ordered PdGe₀.₅Si₀.₅ (space group P2₁/m), (010) slab, thickness t = 7.0 Å
functional: r2SCAN
work function: 4.58 eV

PtPdSi₂ (space group Pmn2₁), (100) slab, thickness t = 7.1 Å
functional: PBEsol
work function: 4.89 eV

Zr₂TiC₃ (space group Immm), (001) slab, thickness t = 14.6 Å
functional: PBEsol
work function: 3.28 eV

B2 MgAu, (110) slab, thickness t = 6.9 Å
functional: PBEsol
work function: 4.15 eV

Mg₃Au, (0001) film, about 8 Å thick, with scandium in place of the outermost magnesium
functional: PBE
work function: 2.48 eV

carbon (space group R-3m), sheet, 1L nanosheet
functional: LDA
remark: doubtful
work function: 4.49 eV
observed: C (graphene monolayer, P63/mmc): work function 4.65 eV (monolayer, ultraviolet photoemission spectroscopy)

LiAg2Cd, (110) film, about 9 Å thick, with Pb for the outermost Cd
functional: PBEsol
work function: 3.94 eV

Ca2Y2CAs2 (space group P-6m2), (11-20) surface, 10.4 Å film
functional: PBEsol
work function: 3.25 eV

MnFePtNi (space group P4mm), (110) slab, thickness t = 9.5 Å
functional: PBEsol
work function: 4.75 eV

TaC, (110) film, about 10 Å thick, with Zr for the outermost Ta
functional: PBE
work function: 2.91 eV

MnP-type NiSi (space group Pnma), (001) surface, 8.3 Å film
functional: r2SCAN
work function: 4.49 eV
observed: NiSi (Pnma): work function 4.84 eV (approximate value)

LiTa₂S₄, sheet
functional: RPBE
remark: doubtful
work function: 5.77 eV